{"compound": "RbLi2CrO4", "space_group": "I-42m", "system": "spins ferromagnetic", "method": "DFT (r2SCAN)", "net magnetic moment μ [Bohr magnetons per atom]": 0.12}
{"compound": "TiZn7", "space_group": "Fm-3m, no. 225", "method": "DFT (PBEsol)", "density of states N(E) averaged over approximately EF ± 0.4 eV [states/eV per atom]": 0.599}
{"compound": "SrCd5P4", "space_group": "P-3m1, no. 164", "method": "DFT (PBEsol)", "mean atomic volume [Å^3/atom]": 21.9}
{"compound": "Fe5Al3", "space_group": "Im-3m, no. 229", "system": "+2% biaxial strain in the (001) plane, other dimensions held", "method": "hybrid DFT (HSE06)", "density of states N(E) averaged over approximately EF ± 0.2 eV [states/eV per atom]": 0.251, "spin polarization near EF [%]": -9.65, "largest single-site spin moment (m_max) [Bohr magnetons]": 3.061}
{"compound": "MgFeRh4Al2", "space_group": "P4/mmm, no. 123", "method": "r²SCAN+SOC", "net magnetic moment μ [Bohr magnetons per atom]": 0.56}
{"compound": "In4NAs2Sb", "space_group": "R3m, no. 160", "method": "DFT (r2SCAN)", "mean atomic volume [Å^3/atom]": 26.6}
{"compound": "TlTaF6", "space_group": "R-3m, no. 166", "method": "DD-r²SCANH", "lowest photon energy hν with α ≥ 10 μm⁻¹ [eV]": 9.720, "reflectance (589 nm) [%]": 4.023, "RI at 589 nm": 1.502, "imaginary refractive index (589 nm)": 0.000, "RI at 193 nm": 1.608, "imaginary refractive index (193 nm)": 0.000}
{"compound": "ScPO4", "space_group": "P6222", "system": "on the lattice of AlPO4", "measured": "unstrained ScPO4 (I41/amd): optical gap 7.5 eV (powder, exciton peak in VUV luminescence excitation spectrum)", "method": "hybrid DFT (HSE06)", "computed band gap [eV]": 7.09}
{"compound": "C6H2B2Cl2Se4", "space_group": "P-1, no. 2", "system": "at 2 GPa", "method": "r²SCAN+D3(BJ)", "mean atomic volume [Å^3/atom]": 16.6}
{"compound": "Ca2NiN2", "space_group": "I4/mmm, no. 139", "system": "+3.6% shear strain between [001] and [110]", "method": "hybrid DFT (HSE06)", "largest single-site spin moment (m_max) [Bohr magnetons]": 1.248, "strain energy [meV per atom]": 2.264, "shear stress σs [GPa]": 1.303}
{"compound": "HfZr2VN4", "space_group": "Cm, no. 8", "system": "+1.5% uniaxial strain along [100]", "method": "DFT (PBEsol)", "mean atomic volume [Å^3/atom]": 11.0}
{"compound": "Sr2SiS4", "space_group": "Ama2, no. 40", "method": "hybrid DFT (HSE06)", "remark": "doubtful: it includes the strain energy of another functional's geometry", "heat of formation [eV per atom]": -1.69}
{"compound": "TiIr2Al5", "space_group": "I4/mmm", "method": "MACE-MPA-0 (machine-learned potential)", "heat of formation [eV per atom]": -0.63}
{"compound": "Mn4GeC2As", "space_group": "P-6m2, no. 187", "method": "DFT (PBEsol)", "density of states N(E) averaged over approximately EF ± 0.2 eV [states/eV per atom]": 0.612, "spin polarization near EF [%]": -27.39, "largest single-site spin moment (m_max) [Bohr magnetons]": 1.677}
{"compound": "C2HgN2", "space_group": "I-42d, no. 122", "system": "at 2 GPa", "method": "rev-vdW-DF2", "directionally averaged hole effective mass (harmonic mean) [mₑ]": 2.721}
{"compound": "Ti2SiWC4", "space_group": "P3m1", "method": "hybrid DFT (HSE06)", "density of states N(E) averaged over approximately EF ± 0.2 eV [states/eV per atom]": 0.197}
{"compound": "Sr2RhCdN", "space_group": "P4/mmm, no. 123", "method": "DFT (r2SCAN)", "cell parameter a [Å]": 5.468, "c-axis length [Å]": 3.826, "crystal density [g/cm³]": 5.874, "mean NN distance [Å]": 2.526, "shortest center-to-vertex distance in the Rh coordination polyhedron [Å]": 1.913, "first-shell Rh bond distance (max.) [Å]": 1.913}
{"compound": "C14H24CoN2O15P4", "space_group": "C2/c, no. 15", "method": "TASK", "largest single-site spin moment (m_max) [Bohr magnetons]": 2.762}
{"compound": "tetragonal CsPbBr3", "system": "-1.2% biaxial strain in the (001) plane", "method": "DFT (r2SCAN)", "computed direct gap Eg,dir [eV]": 2.143}
{"compound": "ordered Al0.5In0.5S", "space_group": "R3m, no. 160", "method": "DFT (LDA)", "computed band gap [eV]": 0.00}
{"compound": "Mn3Pt4In", "space_group": "I4/mmm, no. 139", "method": "DFT (PBEsol)", "remark": "not the ground state", "mean atomic volume [Å^3/atom]": 15.0}
{"compound": "GeBiSbTe4", "system": "nanosheet", "method": "DFT (r2SCAN)", "directionally averaged hole effective mass (harmonic mean) [mₑ]": 0.473}
{"compound": "Zr4Si5Ge3", "space_group": "Cm", "method": "DFT (r2SCAN)", "mean atomic volume [Å^3/atom]": 17.3}
{"compound": "MnCu4In", "space_group": "F-43m", "system": "spins tetrahedral", "method": "DFT (LDA)", "remark": "doubtful", "E − E(FM start) [meV per Mn atom]": 62.86}
{"compound": "WSn2S6", "space_group": "C2/m", "system": "+2% uniaxial strain along [010]", "method": "r²SCAN+rVV10", "first-shell W bond distance (max.) [Å]": 2.476, "average lateral strain [%]": -0.353}
{"compound": "Ag3PSe4", "space_group": "Pmn21, no. 31", "system": "+0.8% biaxial strain in the (100) plane", "method": "DFT (r2SCAN)", "directionally averaged hole effective mass (harmonic mean) [mₑ]": 0.957, "strain energy [meV per atom]": 0.657, "average in-plane normal stress (+ tensile, − compressive) [GPa]": 0.572}
{"compound": "Hf2S", "space_group": "P63/mmc, no. 194", "method": "DFT (PBEsol)", "computed band gap [eV]": 0.00}
{"compound": "Y3Rh2Pt", "space_group": "P4/mmm", "method": "hybrid DFT (HSE06)", "minimum optical phonon frequency ω_min at the Γ point (imaginary modes negative) [1/cm]": 55.80}
{"compound": "Ti4SnS10", "space_group": "C2/m", "method": "PET-MAD-S 1.6+D3(BJ) (machine-learned potential)", "mean atomic volume [Å^3/atom]": 19.9}
{"compound": "C6H6S4", "space_group": "P21, no. 4", "method": "HSE06+D3", "computed band gap [eV]": 2.32}
{"compound": "P4S9", "space_group": "P21/c, no. 14", "system": "+2% uniaxial strain along [100]", "method": "PET-OMAD-S+D3(BJ) (machine-learned potential)", "strain energy [meV per atom]": 0.529, "uniaxial normal stress (compression negative) [GPa]": 0.353}
{"compound": "Ag8Ga", "space_group": "I4/mmm", "method": "PET-OMat-S (machine-learned potential)", "polycrystalline shear modulus in the Voigt-Reuss-Hill approximation [GPa]": 19.73, "E_Hill [GPa]": 54.92, "elastic tensor component C11 [GPa]": 123.8, "elastic tensor component C12 [GPa]": 53.51, "elastic tensor component C13 [GPa]": 76.21, "elastic tensor component C33 [GPa]": 100.3}